## C4H8CrO5 [C2/c]
r²SCAN+U+rVV10 shifted to the HSE06 gap results
static refractive index n(0): 1.61
optical dielectric constant: 2.59
RI at 589 nm: 1.63
long-wavelength Δn: 0.117
589 nm birefringence: 0.127
ν<sub>d</sub>: 41

## SrGa2Ge2O8 [P21/c]
r²SCAN shifted to the HSE06 gap results
static refractive index n(0): 1.67
optical dielectric constant: 2.78
RI at 589 nm: 1.69
long-wavelength Δn: 0.012
589 nm birefringence: 0.012
ν<sub>d</sub>: 50

## Na<sub>2</sub>Tl<sub>2</sub>CoF<sub>6</sub> [C2/m, no. 12]
r²SCAN+U shifted to the HSE06 gap results
static refractive index n(0): 1.75
optical dielectric constant: 3.07
RI at 589 nm: 1.81
long-wavelength Δn: 0.117
589 nm birefringence: 0.158
ν<sub>d</sub>: 18

## KY<sub>2</sub>AgS<sub>4</sub> [Cmcm, no. 63]
r²SCAN shifted to the HSE06 gap results
static refractive index n(0): 2.34
optical dielectric constant: 5.46
RI at 589 nm: 2.48
long-wavelength Δn: 0.081
589 nm birefringence: 0.099
optical absorption edge at 1 μm⁻¹ (direct transitions only): 2.69 eV

## K2ZnSi [Cmcm]
r²SCAN shifted to the HSE06 gap results
static refractive index n(0): 2.90
optical dielectric constant: 8.41
RI at 589 nm: 4.25
long-wavelength Δn: 0.537
589 nm birefringence: 1.906
optical absorption edge at 1 μm⁻¹ (direct transitions only): 1.11 eV

## Al<sub>2</sub>MoO<sub>6</sub> [P4<sub>2</sub>/mnm, no. 136]
r²SCAN shifted to the HSE06 gap results
static refractive index n(0): 2.31
optical dielectric constant: 5.34
RI at 589 nm: 2.45
long-wavelength Δn: 0.142
589 nm birefringence: 0.148
optical absorption edge at 1 μm⁻¹ (direct transitions only): 3.12 eV

## Li<sub>2</sub>NbO<sub>2</sub>N [C2/c, no. 15]
r²SCAN shifted to the HSE06 gap results
static refractive index n(0): 2.49
optical dielectric constant: 6.21
RI at 589 nm: 2.81
long-wavelength Δn: 0.566
589 nm birefringence: 1.109
optical absorption edge at 1 μm⁻¹ (direct transitions only): 2.23 eV

## NaH<sub>6</sub>TeO<sub>6</sub>F [R3, no. 146]
r²SCAN+rVV10 shifted to the HSE06 gap results
static refractive index n(0): 1.59
optical dielectric constant: 2.53
RI at 589 nm: 1.60
long-wavelength Δn: 0.008
589 nm birefringence: 0.009
ν<sub>d</sub>: 63

## lithium oxide [P4<sub>2</sub>/mnm, no. 136]
r²SCAN shifted to the HSE06 gap results
static refractive index n(0): 1.63
optical dielectric constant: 2.64
RI at 589 nm: 1.65
long-wavelength Δn: 0.120
589 nm birefringence: 0.132
ν<sub>d</sub>: 35
experiment: Li2O (Fm-3m): electronic permittivity = 2.68 (infrared reflectivity); Li2O (antifluorite (C1), Fm-3m): refractive index = 1.644 (at 589 nm)

## AgMn(SO<sub>4</sub>)<sub>2</sub> [C2/m, no. 12]
r²SCAN+U shifted to the HSE06 gap results
static refractive index n(0): 2.00
optical dielectric constant: 4.02
RI at 589 nm: 2.95
long-wavelength Δn: 0.258
589 nm birefringence: 1.801
optical absorption edge at 1 μm⁻¹ (direct transitions only): 1.84 eV

## Ag<sub>3</sub>Mg<sub>2</sub>SbO<sub>6</sub> [P3<sub>1</sub>12, no. 151]
r²SCAN shifted to the HSE06 gap results
static refractive index n(0): 2.14
optical dielectric constant: 4.58
RI at 589 nm: 2.23
long-wavelength Δn: 0.076
589 nm birefringence: 0.106
optical absorption edge at 1 μm⁻¹ (direct transitions only): 3.79 eV

## Na<sub>3</sub>Ca<sub>2</sub>TaO<sub>6</sub> [Fddd, no. 70]
r²SCAN shifted to the HSE06 gap results
static refractive index n(0): 1.81
optical dielectric constant: 3.28
RI at 589 nm: 1.84
long-wavelength Δn: 0.022
589 nm birefringence: 0.023
ν<sub>d</sub>: 39

## C<sub>2</sub>H<sub>6</sub>Br<sub>3</sub>InSe [Pnma, no. 62]
r²SCAN+rVV10 shifted to the HSE06 gap results
static refractive index n(0): 1.85
optical dielectric constant: 3.42
RI at 589 nm: 1.90
long-wavelength Δn: 0.063
589 nm birefringence: 0.058
ν<sub>d</sub>: 23

## rubidium uranate [I4/mmm, no. 139]
r²SCAN shifted to the HSE06 gap results
static refractive index n(0): 1.85
optical dielectric constant: 3.42
RI at 589 nm: 1.89
long-wavelength Δn: 0.019
589 nm birefringence: 0.003
ν<sub>d</sub>: 28

## RbBa2Cl5 [Immm]
r²SCAN+rVV10 shifted to the HSE06 gap results
static refractive index n(0): 1.66
optical dielectric constant: 2.75
RI at 589 nm: 1.68
long-wavelength Δn: 0.023
589 nm birefringence: 0.025
ν<sub>d</sub>: 45

## Ca2SeAt2 [R-3m]
r²SCAN+rVV10 shifted to the HSE06 gap results
static refractive index n(0): 2.18
optical dielectric constant: 4.77
RI at 589 nm: 2.29
long-wavelength Δn: 0.004
589 nm birefringence: 0.003
ν<sub>d</sub>: 15